Calculated properties

With r2SCAN+D4, we obtain for wurtzite-stannite CdCu₂GeS₄ a volume of 19.5 Å³ per atom. Experimentally, CdCu2GeS4 (Pmn21) has a volume of 19.85 Å³/atom (diffraction).

With r²SCAN, we obtain for the (100) surface of TiNb5 in Cmmm a surface energy of 2.16 J/m².